Computed values

[HSE06 (on a learned potential's structures, which DFT didn't relax again where its forces were small, with any size correction from that potential's own relaxations, and in HSE06's lattice)] ZnAl2O4 spinel, ion: Cu, by: interstitial, directions: 1: HSE06 diffusion barrier for interstitial copper along the most favourable path = 0.14 eV
[DFT-r2SCAN] CsAgThTe3 (Cmcm): net magnetic moment μ = 0.0 Bohr magnetons per atom
[r2SCAN+U+rVV10] Li3VO4 (Pmn21): bulk modulus B0 = 72 GPa
[DFT-r2SCAN] RaPbS2 (P21/c), (100) slab: surface energy σ = 0.3 J m⁻²
[DFT-r2SCAN] NaBC7 (Pmm2): computed E_gap = 0.2 eV
[r2SCAN+rVV10] antiperovskite Sr3SnO (Pm-3m), (211) slab: surface energy σ = 0.9 J m⁻²
[DFT-r2SCAN] CrB-type NbB: density = 7.54 g cm⁻³, cohesive energy = 7.16 eV per atom, DOS(EF) = 0.233 per eV per atom [experiment: density 7.5 g/cm³ (theoretical (X-ray) density)]
[DFT-r2SCAN] Ba2HfO4 (I4/mmm): net magnetic moment μ = 0.0 Bohr magnetons per atom
[DFT-r2SCAN] HfNbO3N (P-1): formation energy per atom = -2.8 eV per atom
[DFT-HSE06] Fe(SO4)F (C2/c): maximum local magnetic moment = 4.09 μB, magnetisation μ0M = 0.00 T, E(lowest non-FM order) − E(FM) = -52 meV per magnetic atom [experiment: ordered moment 4.32 μB (for Fe, 2 K, neutron powder diffraction)]
[DFT-r2SCAN] CmBN2 (R-3c), neutral V_{N}, N-rich chemical potentials: formation energy E_f = 4.4 eV
[r2SCAN+rVV10] HfZrO4 (P21/c): modulus of elasticity in shear = 103 GPa, Young's modulus E = 268 GPa
[DFT-r2SCAN] RhPdIn2 (Fm-3m): net magnetic moment μ = 0.0 Bohr magnetons per atom
[r2SCAN+rVV10] CrNbSe5 (P21/m) (remark: the magnetic order is undecided): net magnetic moment μ = 0.4 Bohr magnetons per atom
[DFT-r2SCAN] RbHf6N7 (R3m): formation energy per atom = -1.7 eV per atom
[r2SCAN, harmonic] BaTa2O6 (P63/mcm): r2SCAN-calculated lowest optical vibrational frequency at Γ (minus sign for imaginary modes) = 19 cm⁻¹, maximum Γ-point phonon frequency ω_max (r²SCAN, no non-analytic term correction) = 774 cm⁻¹, r2SCAN frequency of the softest cell-doubling mode (imaginary shown as negative) = 22 cm⁻¹, max. imag. phonon freq. (r2SCAN, listed as negative, 0 if none) = 0 cm⁻¹, maximum phonon frequency (r2SCAN) = 774 cm⁻¹, average phonon frequency ⟨ω⟩ calculated with r2SCAN = 350 cm⁻¹
[DFT-HSE06] SrDy2Al2O7 (I4/mmm) (remark: 4f levels left out): computed E_gap = 5.5 eV
[r2SCAN, averaged at 300 K, over all directions] ZnBe2S3 (P31): ⟨mh*⟩ = 1.06 m_0
[DFT-HSE06] SiPoO4 (I41/amd): computed E_gap = 5.1 eV
[DFT-r2SCAN] Ta4Ni2Pt3 (I4/mmm): bulk modulus B0 = 246 GPa
[HSEsol] NaMg7Hg23BS32 (Cm): V/N = 24 Å^3/atom
[DFT-r2SCAN] W42Tc6Si11 (P4mm): bulk modulus B0 = 293 GPa
[DFT-r2SCAN] Tl2TiO3 (P21/m): net magnetic moment μ = 0.0 Bohr magnetons per atom
[DFT-PBEsol] La3Mg3Ni2Zn (P-62m): modulus of elasticity in shear = 24 GPa, Young's modulus E = 63 GPa
[DFT-r2SCAN] ScZrC (R3): density = 4.72 g cm⁻³, energy relative to competing phases = 21 meV per atom, cohesive energy = 6.45 eV per atom, DOS(EF) = 0.42 per eV per atom
[r2SCAN+rVV10] Sb4Te3Se6 (P-3m1), (01-12) slab: surface energy σ = 0.2 J m⁻²
[DFT-r2SCAN] Mn4NiBi4 (P4/mcc): formation energy per atom = 0.0 eV per atom
[DFT-r2SCAN] TaRuSi (Pnma): V/N = 15 Å^3/atom
[r2SCAN, against HSE06's band edges] LuOF (P4/nmm), Na_{i}: donor level below the CBM = 0.38 eV, min(ET − EV, EC − ET) for the deepest defect level = 0.38 eV
[r2SCAN+rVV10] LiMg2GaTe4 (Pc): net magnetic moment μ = 0.0 Bohr magnetons per atom
[DFT-r2SCAN] AgCuCdGaS4 (I-4): modulus of elasticity in shear = 18 GPa, Young's modulus E = 49 GPa
[PBEsol, with faces that a learned potential relaxed and DFT didn't] L21 Ru2VGe: formation energy of a 5 nm nanoparticle from MLIP-relaxed slabs (no DFT relaxation) = -0.113 eV per atom